First-principles data

Within PW91, Ba2MnMoO6 (Fm-3m) (+4.5% biaxial strain in the (001) plane) is found to have a maximum local spin moment of 3.716 μ_B. In experiments on unstrained Ba2MnMoO6 (Fm-3m), the ordered moment is 3.87 μB (for Mn, 1.5 K, neutron powder diffraction).
NaFeO₂ (C2/m) (-0.5% equibiaxial strain in (100)) was studied in LDA+U, where its maximum local spin moment equals 4.144 μ_B. Measurements on unstrained NaFeO2 (β, Pna21) find an ordered moment of 4.2 μB (for Fe, 290 K).
V₃MnO₄F₄ (Ama2) was studied in PBE+U, where its maximum local spin moment equals 4.130 μ_B.
Within vdW-DF, a freestanding sheet of MnCdCl₄ (lattice fixed to that of MgCdCl₄) is found to have a maximum local spin moment of 4.666 μ_B.
NiZnVO₄ (Cmcm) was studied in PBE+U, where its maximum local spin moment equals 1.790 μ_B.
Within r2SCAN, β-MnO₂ is found to have a maximum local spin moment of 2.397 μ_B. In experiments on MnO2 (P42/mnm), the ordered moment is 2.34 μB (for Mn).
O3-NaRuO₂ (uniaxial strain ∥ [0001]: -3%) was studied in RPBE, where its maximum local spin moment equals 0.814 μ_B.
Within r2SCAN, RbCrAsO₄ (P1̄) is found to have a maximum local spin moment of 3.720 μ_B.
Within HSE06, Sr₂NiTeO₆ (P4/mcc) (remark: not the ground state) is found to have a maximum local spin moment of 1.708 μ_B.
GdEu₂VC₇ (Cmcm) was studied in PBE+U, where its maximum local spin moment equals 6.890 μ_B.
Within PBEsol, CaMnSSe (Cm) (uniaxial strain ∥ [100]: +1.6%) is found to have a maximum local spin moment of 4.143 μ_B, a ΔE vs. the undeformed cell of 1.156 meV atom⁻¹ and a longitudinal stress in uniaxial tension (+) or compression (−) of 1.190 GPa.
HfMnCuP (I41/amd) was studied in PBE, where its maximum local spin moment equals 2.720 μ_B.
FeNiHf₂O₆ (R3) (+3% equibiaxial strain in (0001)) was studied in PBEsol, where its maximum local spin moment equals 3.662 μ_B and its half-trace of the in-plane stress tensor (compression negative) equals 10.19 GPa.
Within PBE+U, GdMnO₃ (Pnma) is found to have a maximum local spin moment of 6.830 μ_B.
LaEuO₃ (P3m1) was studied in PBEsol0, where its maximum local spin moment equals 5.923 μ_B.
Within PBEsol, Mo₄AlS₈ (F4̄3m) (+1.5% (001) biaxial strain, out-of-plane dimension fixed) is found to have a maximum local spin moment of 0.131 μ_B, a ΔE vs. the undeformed cell of 4.962 meV atom⁻¹ and a half-trace of the in-plane stress tensor (compression negative) of 3.256 GPa.